Simulation summary

Al₂Au₂SeS₃ in No. 5
functional: HLE17
remark: doubtful
hole mass (harmonic mean over directions): 1.027 m_e

Al₂GaP₃ in No. 119, (001)-plane biaxial strain: +2%
functional: MS-B86bl
energy relative to the unstrained cell: 7.258 meV/atom
mean in-plane stress, positive in tension: 2.607 GPa

aluminum antimonate in No. 65
functional: HSE06+BSE
refractive index at 589 nm with excitons: 1.961

Sn₅Al₆ in No. 167
functional: MACE-MPA-0 (machine-learned potential)
bulk modulus: 48 GPa

PtTiCaSrO₆ in No. 82
functional: r2SCAN
remark: doubtful: the cell and its end members may not have kept one structure
energy of mixing from Sr2TiPtO6 and Ca2TiPtO6 in the I4/m structure: 5.851 meV/atom

GaSc₃O in No. 221
functional: PET-OMat-S (machine-learned potential)
longitudinal speed of sound in a polycrystal: 6.431 km/s
transverse speed of sound in a polycrystal: 3.740 km/s
elastic Debye temperature: 484.1 K

TbNaO₂ in No. 141, ε_biax = +1% in the (001) plane, all other strains zero
functional: PET-OMat-S (machine-learned potential)
energy relative to the unstrained cell: 2.543 meV/atom
mean in-plane stress, positive in tension: 2.800 GPa

orthorhombic cadmium diphosphide, (001)-plane biaxial strain: -1.2%
functional: HSE06
lattice constant a: 9.820 Å
lattice constant b: 5.374 Å
lattice constant c: 5.267 Å
density: 4.167 g/cm³
mean distance to the nearest neighbour: 2.291 Å
shortest distance from P to its first shell of neighbours: 2.166 Å
experiment: CdP2 (Pna21): a = 9.9, b = 5.408, c = 5.171 Å (diffraction, on the paper's own axes); unstrained CdP2 (α, Pna21): density = 4.19 g/cm³ (single crystal, directly measured density)

Sb₂S₂Se in No. 166
functional: CHGNet 0.3.0+D3(BJ) (machine-learned potential)
volume: 23 Å³ per atom

CoMnTiGe in No. 216
functional: HSE06
lowest optical phonon at the zone centre (negative if imaginary): 242.4 cm⁻¹

GaIn₂Sc₂N₅ in No. 12
functional: r2SCAN
volume: 12 Å³ per atom

ZnBa₂Ge in No. 225, keeping the Ba₂ZnSn lattice
functional: PBEsol
density of states within about 0.2 eV of the Fermi level: 0.144 states/eV per atom

Cd₂SrCs₂S₄ in No. 12, keeping the Cs₂SrZn₂S₄ lattice
functional: HLE17
calculated smallest direct gap: 2.853 eV

ZnPbRb₂F₆ in No. 225, at 5 GPa
functional: r2SCAN
lattice constant a: 8.663 Å
density: 5.696 g/cm³
mean distance to the nearest neighbour: 2.238 Å
shortest distance from Rb to its first shell of neighbours: 3.068 Å
longest distance from Rb to its first shell of neighbours: 3.068 Å
change in volume: -6.644 %

Au2Ni3Sn2 in R-3m
functional: r2SCAN
resistivity from phonons at 300 K (in the basal plane): 10.94 μΩ cm
resistivity from phonons at 300 K (along c): 19.63 μΩ cm
electron-phonon coupling constant λ: 0.332
electrons' mean free path at 300 K: 8.396 nm

SnSi₆C₂Ge₅ in No. 160
functional: PBEsol
density of states within about 0.4 eV of the Fermi level: 0.094 states/eV per atom
shear modulus (Hill average): 57.15 GPa
Young's modulus (Hill average): 141.8 GPa
elastic constant C11: 165.0 GPa
elastic constant C12: 55.52 GPa
elastic constant C13: 41.74 GPa

PbCr₅ in No. 65
functional: r2SCAN
remark: doubtful: it relaxed to a cell whose proportions differ from the given one's by over 8%
density of states within about 0.2 eV of the Fermi level: 0.542 states/eV per atom
spin polarisation near the Fermi level: -4.00 %
shear modulus (Hill average): 48.65 GPa
Young's modulus (Hill average): 120.2 GPa
largest spin moment on one atom: 3.458 μB
Poisson's ratio (Hill average): 0.236

SnCdLi₂S₄ in No. 121
functional: r2SCAN
density: 3.415 g/cm³
mean distance to the nearest neighbour: 2.431 Å
lattice constant a: 5.663 Å
lattice constant c: 11.32 Å
mean distance from the Li site to its 4 nearest neighbours: 2.425 Å

Ga₂AlInO₆ in No. 8
functional: PBEsol
lowest optical phonon at the zone centre (negative if imaginary): 98.76 cm⁻¹

Be2CuGaTe4 in I-42m
functional: r2SCAN
hole mass (harmonic mean over directions): 0.272 m_e

V₂LuYSe₈ in No. 82, (001)-plane biaxial strain: -0.75%
functional: PBEsol
energy relative to the unstrained cell: 0.799 meV/atom
mean in-plane stress, positive in tension: -0.716 GPa

Bi₅SbO₈S in No. 1
functional: PBEsol
mean electron effective mass: 0.45 electron masses

BiNa₂K in No. 225
functional: B3PW91
calculated smallest direct gap: 0.992 eV

SnLaMg in No. 139
functional: PBEsol
bulk modulus: 55 GPa

Al₂In₃N₄As in No. 160, (101̄0)-plane biaxial strain: -2%
functional: PBEsol
volume: 15 Å³ per atom

AlNaTe₂ in No. 115
functional: PET-MAD-S 1.6 (machine-learned potential)
elastic constant C44: 3.85 GPa
Poisson's ratio (Hill average): 0.373
longitudinal speed of sound in a polycrystal: 3.281 km/s
transverse speed of sound in a polycrystal: 1.476 km/s
elastic Debye temperature: 152.8 K

CrNb₅ in No. 65, at 10 GPa
functional: PBEsol
volume: 16 Å³ per atom

ordered MgSe₀.₅Te₀.₅ in No. 156, (0001)-plane biaxial strain: -1.5%
functional: CHGNet 0.3.0 (machine-learned potential)
energy relative to the unstrained cell: 1.484 meV/atom
mean in-plane stress, positive in tension: -0.536 GPa

Rb₂SeBr₄ in No. 139
functional: PET-OMat-S (machine-learned potential)
remark: without LO-TO splitting
highest zone-center phonon frequency: 162 cm⁻¹

VCrB4 in Pmmm
functional: TM
net magnetic moment: 0.2 μB per atom

MgCdInBi in Pmmm
functional: r2SCAN
volume: 25 Å³ per atom

germanium dioxide in No. 33
functional: AM05
lowest optical phonon at the zone centre (negative if imaginary): 83.23 cm⁻¹